Computed values

formula & symmetry & case & functional & remark & result & experiment \\
\hline
Ge5SnSiC5 & Pm, monoclinic & - & DFT (r2SCAN) & - & average DOS within approximately ±0.4 eV of the Fermi level 0.123 states/eV per atom & - \\
Zr4S3Se3Te2 & Pm, monoclinic & at the lattice parameters of Mo4S3Se3Te2 & DFT (LDA) & - & average DOS within approximately ±0.4 eV of the Fermi level 0.700 states/eV per atom & - \\
iron(II) iodide & P-3m1, trigonal & - & DFT (r2SCAN) & - & average DOS within approximately ±0.4 eV of the Fermi level 0.735 states/eV per atom; largest local magnetic moment (spin contribution) 3.409 μB & ordered moment = 3.7 μB (CdI2 type, for Fe) \\
tantalum niobium tungsten selenide TaNbW2Se8 & Pmm2, orthorhombic & -0.8% isotropic strain within the (010) plane & rev-vdW-DF2 & - & average DOS within approximately ±0.4 eV of the Fermi level 0.389 states/eV per atom; strain energy 1.901 meV/atom; average in-plane normal stress (+ tensile, − compressive) -1.698 GPa & - \\
AgSbOTe & P3m1, trigonal & - & DFT (r2SCAN) & - & average DOS within approximately ±0.4 eV of the Fermi level 0.374 states/eV per atom & - \\
Si7C9 & Pmm2, orthorhombic & P = 1 GPa & r²SCAN+rVV10 & - & average DOS within approximately ±0.4 eV of the Fermi level 0.050 states/eV per atom & - \\
lithium manganese fluoride Li4MnF7 & F-43m, cubic & - & DFT (PBEsol) & doubtful & average DOS within approximately ±0.4 eV of the Fermi level 0.221 states/eV per atom; spin polarisation of the electronic states near the Fermi level 100 % & - \\
kagome Sn6Mn6Lu & - & spin polarization neglected & DFT (LDA) & doubtful & average DOS within approximately ±0.4 eV of the Fermi level 1.675 states/eV per atom & - \\
niobium carbide Nb8C5 & R-3m, rhombohedral & - & DFT (PBE) & - & average DOS within approximately ±0.4 eV of the Fermi level 0.489 states/eV per atom & - \\
TaRuO4 & P21/c & +1.2% uniaxial strain along [001] & DFT (PBEsol) & doubtful & average DOS within approximately ±0.4 eV of the Fermi level 0.537 states/eV per atom; spin polarisation of the electronic states near the Fermi level -29.26 % & - \\
platinum germanide Pt2Ge3 & Pnma, orthorhombic & - & WC & - & average DOS within approximately ±0.4 eV of the Fermi level 0.280 states/eV per atom & - \\
titanium tungsten niobium oxide TiW2NbO8 & Pmmm, orthorhombic & - & rSCAN & - & average DOS within approximately ±0.4 eV of the Fermi level 0.477 states/eV per atom & - \\
NiO & Fm-3m & - & PBE+rVV10L & not the ground state & average DOS within approximately ±0.4 eV of the Fermi level 0.566 states/eV per atom; spin polarisation of the electronic states near the Fermi level -13.26 %; largest local magnetic moment (spin contribution) 1.485 μB & ordered moment = 2.2 μB (for Ni, 300 K, magnetic X-ray scattering) \\
palladium & - & - & DFT (r2SCAN) & doubtful & average DOS within approximately ±0.4 eV of the Fermi level 1.575 states/eV per atom & - \\
molybdenum titanium nitride Mo2TiN3 & P2/m, monoclinic & at the lattice parameters of Zr2TiN3 & rSCAN & - & average DOS within approximately ±0.4 eV of the Fermi level 0.739 states/eV per atom & - \\
hafnium tungsten nitride HfW2N3 & P2/m, monoclinic & P = 5 GPa & DFT (PBEsol) & - & average DOS within approximately ±0.4 eV of the Fermi level 0.506 states/eV per atom & - \\